Benchmark for K6Na2MnW6O24·12H2O (R-3m)

### Volume
| source | value | notes |
|---|---|---|
| r²SCAN+U+rVV10 | 11.71 Å³/atom | calculated |
| r²SCAN+U | 11.96 Å³/atom | calculated |
| measured | 11.97 Å³/atom | diffraction |